Within HSE06+D3, portlandite (Ca(OH)₂) is found to have a theoretical minimum direct energy gap of 6.18 eV.
zabuyelite (Li₂CO₃) (C2/c, No. 15) was studied in DFT (LDA), where its V/N equals 9 Å³/atom. When it is measured, the volume is 9.88 Å³/atom (diffraction).
Within revPBE, LaB₆ (Pm3̄m, No. 221) is found to have a lattice parameter a of 4.175 Å. As measured, it has a = 4.156 Å (cubic hexaboride).
Within HSEsol, Cs₂CuCl₄ (Pnma, No. 62) is found to have a V/N of 32 Å³/atom. Experimentally, Cs2CuCl4 (Pnma) has a volume of 32.88 Å³/atom (diffraction).